DFT results

| formula | space group | functional | remark | result | measured |
|---|---|---|---|---|---|
| hexagonal UIr2Zn3 | P6/mmm, No. 191 | PBE | - | volume 16.7 Å³/atom | - |
| Ti2Ta6O11 | P-3m1 | PBE | - | calculated band gap 0.00 eV | - |
| tetragonal Sr2FeO4 | I4/mmm, No. 139 | r2SCAN | the magnetic order is undecided | net magnetic moment 0.55 μB/atom | - |
| tetragonal bismuth vanadate | P4/nbm, No. 125 | PBE | - | volume 13.0 Å³/atom | BiVO4 (Pbcn): volume = 13.51 Å³/atom (diffraction) |